Crystal	Space group	System	Theory	Remark	Result	lab value
CsRbLi4P2	Pmm2, orthorhombic	-	DFT (r2SCAN)	-	highest zone-centre vibration of the computed cell 470.1 cm⁻¹	-
BaCaSbBr	R-3m, rhombohedral	-	DFT (r2SCAN)	-	lowest optical phonon at the zone centre (negative if imaginary) 44.01 cm⁻¹; mean lattice thermal conductivity at 300 K 1.404 W/(m K); lattice thermal conductivity across the c axis at 300 K 1.400 W/(m K); lattice thermal conductivity along the c axis at 300 K 1.413 W/(m K); mean lattice thermal conductivity at 300 K with a single isotope of each element 1.409 W/(m K)	-
Cu2HgGeTe2SSe	Cm, monoclinic	uniaxially strained by +2.4% along [001]	DFT (r2SCAN)	-	lattice constant a 8.363 Å; lattice constant b 8.363 Å; lattice constant c 7.200 Å; density 6.299 g/cm³; mean distance to the nearest neighbour 2.433 Å; shortest distance from Ge to its first shell of neighbours 2.301 Å	-
B4N2PAs	P3m1, trigonal	at 6 gigapascals	DFT (r2SCAN)	-	lattice constant a 2.915 Å; lattice constant c 9.795 Å; density 4.082 g/cm³; mean distance to the nearest neighbour 1.698 Å; shortest distance from As to its first shell of neighbours 1.902 Å; longest distance from As to its first shell of neighbours 2.044 Å	-
KGaTe2	I4/mcm, tetragonal	-	PET-MAD-S 1.6 (machine-learned potential)	-	volume 32.3 Å³ per atom	-
SrMg2Bi2	I4/mmm, tetragonal	biaxially strained by -1% in the (001) plane	MN12-SX	-	calculated band gap 0.80 eV	-
scandium disilicide	P6/mmm, hexagonal	-	DFT (LDA)	-	volume 16.0 Å³ per atom	volume = 15.02 Å³/atom (diffraction)
defect chalcopyrite CdAl2Te4	-	-	LAK	doubtful: it includes the strain energy of another functional's geometry	formation energy -0.54 eV per atom	-
VPd2	Immm, orthorhombic	uniaxially strained by -0.8% along [001]	hybrid DFT (HSE06)	-	density of states within about 0.2 eV of the Fermi level 0.628 states/eV per atom; mean Fermi velocity 5.373 10⁵ m/s; energy relative to the unstrained cell 0.368 meV/atom; uniaxial stress, positive in tension -1.183 GPa	-
CdZn5S4Se2	P3m1, trigonal	-	DFT (r2SCAN)	-	mean electron effective mass 0.17 electron masses	-
La2AsTe	P4/mmm, tetragonal	-	hybrid DFT (HSE06)	-	density of states within about 0.2 eV of the Fermi level 0.300 states/eV per atom; mean Fermi velocity 8.412 10⁵ m/s; shear modulus (Hill average) 37.12 GPa; Young's modulus (Hill average) 93.77 GPa; elastic constant C11 114.0 GPa; elastic constant C12 65.65 GPa	-
CsMg4P3	P4/mmm, tetragonal	-	rSCAN	-	hole mass (harmonic mean over directions) 1.175 m_e	-
Ga2SiS	I-42d	-	r²SCAN+D4	-	volume 21.3 Å³ per atom	-
ScPt6Cu	P4/mmm	-	r²SCAN+SOC	-	formation energy -0.59 eV per atom	-
ZnN2F2	C2/m, monoclinic	at 0.5 gigapascals	vdW-DF2	-	lowest optical phonon at the zone centre (negative if imaginary) 59.83 cm⁻¹	-
Mg2ZnS3	P-3m1, trigonal	-	DFT (LDA)	-	calculated smallest direct gap 1.976 eV	-
Mo5GeSi4	P4/mmm, tetragonal	-	r²SCAN+rVV10+SOC	doubtful: it includes the strain energy of another functional's geometry	formation energy -0.01 eV per atom	-
Nb2N2SO	P-1, triclinic	-	DFT (r2SCAN)	-	formation energy -1.40 eV per atom	-
InAl4P5	R3m, rhombohedral	at 1.5 gigapascals	PET-OMAD-S (machine-learned potential)	-	volume 21.0 Å³ per atom	-
zircon (ZrSiO4)	-	-	DFT (r2SCAN)	-	calculated band gap 5.24 eV	band gap = 6.5 eV (body-centred tetragonal, approximate)
GaAlN2	R3m, rhombohedral	at 6 gigapascals	G0W0+BSE	-	refractive index at 589 nm with excitons 2.249	-
B3 magnesium selenide	-	-	PBEsol+D3(BJ)	-	calculated band gap 2.53 eV	band gap = 4.0 eV (zincblende)
TaMo5	P2/m, monoclinic	-	r²SCAN+SOC	-	density of states within about 0.4 eV of the Fermi level 0.489 states/eV per atom	-
Ge2Sn4SiC	Amm2	+1.6% uniaxial strain along [100]	DFT (r2SCAN)	-	lattice constant a 4.191 Å; lattice constant b 8.245 Å; lattice constant c 11.72 Å; density 5.416 g/cm³; mean distance to the nearest neighbour 2.340 Å; shortest distance from Ge to its first shell of neighbours 2.069 Å	-
PdNi2Ge4	R-3m	+4.5% biaxial strain in the (0001) plane	GAM	-	volume 17.1 Å³ per atom	-
Cd4Zn2STe5	P3m1	-	r²SCAN+D3(BJ)-ATM	-	hole mass (harmonic mean over directions) 0.256 m_e	-
LiTlI2	Cmcm, orthorhombic	-	r²SCAN+rVV10+SOC	-	hole mass (harmonic mean over directions) 0.481 m_e	-
Mg2Ga3AlO8	R3m, rhombohedral	-	AM05	-	mean electron effective mass 0.30 electron masses	-
Mn7S3Te4	Imm2, orthorhombic	same cell size and shape as Zn7S3Te4	DFT-PBEsol	-	density of states within about 0.4 eV of the Fermi level 0.783 states/eV per atom; spin polarisation near the Fermi level -29.78 %; largest spin moment on one atom 4.146 μB	-
Cd3STe2	P63mc	-	hybrid DFT (HSE06)	-	calculated band gap 1.01 eV	-
Rb4HgP2	R-3m, rhombohedral	-	GAM	-	calculated smallest direct gap 0.723 eV	-
Sr2Ru4Ge2AsP	Amm2, orthorhombic	(100)-plane biaxial strain: +2%, cell clamped out of plane	DFT (r2SCAN)	-	mean distance to the nearest neighbour 2.554 Å; shortest distance from Ge to its first shell of neighbours 2.435 Å; longest distance from Ge to its first shell of neighbours 2.445 Å	-